DFT results

| Compound | Space group | Case | Functional | Remark | Theoretical band gap [eV] | experiment |
|---|---|---|---|---|---|---|
| CuPS3 | P42/mnm | +1.2% uniaxial strain along [001] | HSE06 | - | 2.25 | unstrained CuPS3 (P42/mnm): band gap = 2.2 eV (298 K, UV-vis diffuse reflectance) |
| ordered Cs2S0.5Se0.5 | R-3m, no. 166 | - | HSE06 | - | 2.71 | - |
| ordered In0.25Ga0.75As | Pmm2, no. 25 | - | TASK | - | 1.11 | In0.25Ga0.75As (alloy, F-43m): band gap = 1.18 eV (film, strained on GaAs, optical measurement) |
| MnGe2SeTe2 | P3m1, no. 156 | - | HSE06 | not the ground state | 0.29 | - |